* KMnMoF6 (space group No. 47): r2SCAN with spin-orbit coupling in second variation magnetocrystalline anisotropy constant K (r2SCAN) 0.75 MJ/m³, magnetic anisotropy energy (MAE) per magnetic atom calculated with the r²SCAN functional 0.339 meV, r2SCAN orbital moment on the atom with the largest magnetic moment -0.001 μB
* TlGa4AsP4 (space group P1): r2SCAN+rVV10 calculated band-gap energy 1.39 eV
* Ba2BN2Br (space group No. 166): HSE06 calculated smallest direct gap 3.99 eV
* YCI (space group No. 12): PBEsol bulk modulus B 21 GPa, shear modulus 12 GPa, elastic modulus (E) 31 GPa; vs expt.: bulk modulus 37 GPa (layered monoclinic C2/m, 300 K, neutron powder diffraction under pressure)
* Cs2FeSbSe4 (space group No. 2): r2SCAN+rVV10 mean atomic volume 34.7 Å³ per atom
* Li4Pd (space group No. 87), compare: elements: RPBE volume V from the Hammer–Hansen–Nørskov functional (RPBE) 16.26 Å³ per atom, formation energy computed using the RPBE functional -0.246 eV/atom
* copper dinitrate (Cu(NO3)2) (space group No. 14): constrained RPA (on PBEsol's bands without spin) cRPA Hubbard U for the frontier d bands 3.1 eV, frontier d-band interaction-to-bandwidth ratio U/W (cRPA) 2.64, interionic electron-transfer cost normalised to the hopping-induced spread of the orbitals 2.81
* Y(OH)2F (space group No. 59): r2SCAN+rVV10 formation energy -2.67 eV/atom